[HSE06] Cd3BeSe4 (R3m): mean atomic volume = 25.9 Å³/atom
[mBEEF] HfRuCoGa (F-43m): mean atomic volume = 14.0 Å³/atom
[optPBE-vdW] HfSn2 (Cmcm), -0.75% biaxial strain in the (001) plane: mean atomic volume = 23.2 Å³/atom
[vdW-DF-cx] MoRu2Ni (P-6m2), at 6 GPa: mean atomic volume = 13.1 Å³/atom
[r²SCAN+rVV10] RbCrF6 (R-3): mean atomic volume = 14.2 Å³/atom
[PBEsol] KTlCu4Nb2S8 (Pm), +2% biaxial strain in the (100) plane: mean atomic volume = 23.3 Å³/atom
[LDA] Sr2Se3 (I4_1md): mean atomic volume = 26.3 Å³/atom
[PBEsol] MnCoPtNi (Pmmm): mean atomic volume = 11.9 Å³/atom
[PBEsol] YGe3 (Cmcm), -1% uniaxial strain along [010]: mean atomic volume = 19.9 Å³/atom
[rev-vdW-DF2] 2H-WS2, +2.25% uniaxial strain along [11-20]: mean atomic volume = 18.2 Å³/atom [lab value: unstrained WS2 (P63/mmc): volume 17.68 Å³/atom (diffraction)]
[WC] Ga4Te3SSe2 (Cm): mean atomic volume = 31.2 Å³/atom
[r²SCAN] BaCa2LaCu (P4/mmm): mean atomic volume = 39.6 Å³/atom
[r²SCAN] VRu2Si (P4/mmm): mean atomic volume = 12.8 Å³/atom
[r²SCAN] Na8SeO3 (Pm-3m): mean atomic volume = 16.6 Å³/atom
[PBE0-1/3] In3Al2GaSb6 (P31m), -0.75% biaxial strain in the (0001) plane: mean atomic volume = 31.3 Å³/atom
[HISS] Ag2HgSiSe4 (I-42m): mean atomic volume = 25.7 Å³/atom